Formula, Symmetry, Case, Theory, Remark, Result, measured
orthorhombic Cr3Mn2Mo2Ru, #47, at 6 gigapascals, MACE-MPA-0 (machine-learned potential), -, volume 13.1 Å³/atom, -
hexagonal Au3Cr, #194, moments alternating up-down-up-down, DFT-PBEsol, -, density of states within about 0.4 eV of the Fermi level 0.570 states/eV per atom; largest spin moment on one atom 3.581 μB; energy relative to the parallel start -5.632 meV per Cr atom, -
trigonal OZn, #156, uniaxial [11-20] strain of -1.2%, hybrid DFT (HSE06), -, reflectance at 589 nm 11.86 %; refractive index at 589 nm 2.050; extinction coefficient at 589 nm 0.000; refractive index at 193 nm 1.887; extinction coefficient at 193 nm 0.332, unstrained OZn (P63mc): refractive index = 2 (visible)
LaYScGaC, Pmmm, +1.6% biaxial strain in the (001) plane, DFT (r2SCAN), -, lattice constant a 4.609 Å; lattice constant b 5.083 Å; lattice constant c 15.00 Å; density 5.025 g/cm³; mean distance to the nearest neighbour 2.600 Å; shortest distance from Sc to its first shell of neighbours 2.304 Å, -
orthorhombic Ga2InN6Sc3, #38, "(001) biaxial strain, ε = -2%", PET-MAD-S 1.6 (machine-learned potential), -, volume 12.5 Å³/atom, -
H8Zn3P2O12, P21/c, -, hybrid DFT (HSE06), without LO-TO splitting, highest zone-center phonon 3450 cm-1, -
trigonal Ge2Si7Sn3, #156, "(11-20) biaxial strain, ε = +2%", DFT (r2SCAN), -, "energy relative to the unstrained cell 9.762 meV/atom; mean in-plane stress, positive in tension 3.173 GPa", -
tetragonal GeMgP2, #122, -, HSE12, -, onset of strong absorption (10 per μm) 3.117 eV; reflectance at 589 nm 26.20 %; refractive index at 589 nm 3.097; extinction coefficient at 589 nm 0.000; refractive index at 193 nm 2.145; extinction coefficient at 193 nm 2.543, -
cubic Pb7Se8Sn, #225, "(001) biaxial strain, ε = -1%", PET-MAD-S 1.6 (machine-learned potential), -, volume 28.8 Å³/atom, -
rhombohedral Ag2GaPdSc4, #166, -, MACE-MPA-0 (machine-learned potential), -, elastic constant C44 30.10 GPa; Poisson's ratio (Hill average) 0.303; longitudinal speed of sound in a polycrystal 4.397 km/s; transverse speed of sound in a polycrystal 2.338 km/s; elastic Debye temperature 288.8 K, -
cubic CaH3Rb, #221, -, DFT-PBEsol, -, electron effective mass 0.48 m_e, -
monoclinic ordered MoNiGe1.5Si0.5, #6, -, TPSS, -, density of states within about 0.2 eV of the Fermi level 0.615 states/eV per atom, -
monoclinic CCoMnSi2Y2, #8, -, revTPSS, doubtful: it includes the strain energy of another functional's geometry, formation energy -0.77 eV/atom, -
tetragonal Fe2InTi, #123, spin-parallel state, DFT (r2SCAN), -, magnetic moment 0.96 μB/atom, -
cubic CrGa12, #204, -, DFT-PBEsol, -, formation energy -0.03 eV/atom, -
monoclinic C7H6P2, #4, -, HSE06+D3, -, density 1.366 g/cm³; mean distance to the nearest neighbour 1.209 Å; lattice constant a 8.205 Å; lattice constant b 5.959 Å; lattice constant c 8.450 Å; β of the conventional cell 116.5 °, -
tetragonal MnPd3Pt4, #139, -, MACE-MPA-0 (machine-learned potential), without LO-TO splitting, highest zone-center phonon 199 cm-1, -
hexagonal Co3Si, #194, uniaxial [1-100] strain of -1.5%, DFT-PBEsol, -, volume 10.0 Å³/atom, -
orthorhombic Cr5Nb, #65, -, DFT-PBEsol, -, lowest optical phonon at the zone centre (negative if imaginary) 166.3 cm⁻¹, -
tetragonal N5OTa6, #139, -, optB86b-vdW, -, calculated band gap 0.00 eV, -
orthorhombic As2K3Na6O12Sb, #23, -, hybrid DFT (HSE06), -, density 3.152 g/cm³; mean distance to the nearest neighbour 2.022 Å; lattice constant a 5.763 Å; lattice constant b 7.596 Å; lattice constant c 17.30 Å; mean distance from the K site to its first shell of neighbours 2.887 Å, -
rhombohedral PtS6SnTi, #146, -, TASK, -, hole mass (harmonic mean over directions) 1.227 m_e, -
rhombohedral ordered Mg0.25Cd0.75S0.5Se0.5, #160, -, PET-OMat-S (machine-learned potential), -, formation energy -0.80 eV/atom, -
rhombohedral Cl6CoRh, #148, at 6 gigapascals, rMS-RPBEl, -, magnetic moment 0.29 μB/atom, -
TiB, Pnma, +3% uniaxial strain along [100], BEEF-vdW, -, volume 10.8 Å³/atom, unstrained TiB (Pnma): volume = 10.67 Å³/atom (diffraction)
MnRh2In, P4/mmm, +2% biaxial strain in the (001) plane, DFT-PBEsol, -, lowest optical phonon at the zone centre (negative if imaginary) 127.0 cm⁻¹, -
orthorhombic B4V3, #71, uniaxial [001] strain of -1.5%, optB88-vdW, -, density of states within about 0.2 eV of the Fermi level 0.419 states/eV per atom, -
ZrW2TiC4, C2/m, -, DFT-PBEsol, -, volume 10.7 Å³/atom, -
monoclinic ordered In0.375Ga0.5Al0.125As, #6, -, evGW0@r²SCAN, -, calculated smallest direct gap 0.796 eV, -
tetragonal AgSe8Y5, #82, -, SCAN0, -, volume 23.4 Å³/atom, -
tetragonal ordered Ba0.5Sr0.5Ca2PSb, #107, -, PET-OMAD-S+D3(BJ) (machine-learned potential), -, formation energy -1.00 eV/atom, -
rhombohedral CaNi2Sb2Zr, #160, -, DFT-PBEsol, -, formation energy -0.76 eV/atom, -